Crystal  Symmetry  System  measured  Functional  Cell volume per atom [Å³/atom]
cadmium zinc tin selenide CdZnSnSe$_{4}$  I$\bar{4}$  -  -  HSE06 hybrid DFT  28
potassium sodium oxide KNaO  P4/nmm  -  -  rVV10  17
AlAs$_{4}$GaIn$_{4}$P$_{2}$  Cm  under biaxial strain of -1.5% in the (001) plane  -  PET-MAD-S 1.6+D3(BJ) (machine-learned potential)  25
zirconium phosphide ZrP  R3m  -  ZrP (Fm-3m): volume 18.30 Å³/atom (diffraction)  PET-OMat-S (machine-learned potential)  19
Ga$_{5}$P$_{4}$Sb  R3m  -  -  DFT (PBEsol)  22
Mg$_{2}$PbS$_{2}$Se  Cmc2$_{1}$  -  -  r2SCAN meta-GGA  27
GaS$_{2}$Sb  P2/c  -  -  HSEsol  21
TaPt3  Pm-3m  -  TaPt3 (Pmmn): volume 15.39 Å³/atom (diffraction)  MACE-MPA-0 (machine-learned potential)  16
IrRhIn2  P4/mmm  -  -  r2SCAN meta-GGA  17
HfS$_{3}$Se$_{3}$Zr$_{2}$  P1  -  -  MACE-MPA-0+D3(BJ) (machine-learned potential)  23
BaSi6N8O  Imm2  -  -  DFT-LDA  12
CHf$_{2}$N  Pmma  -  -  rev-vdW-DF2  12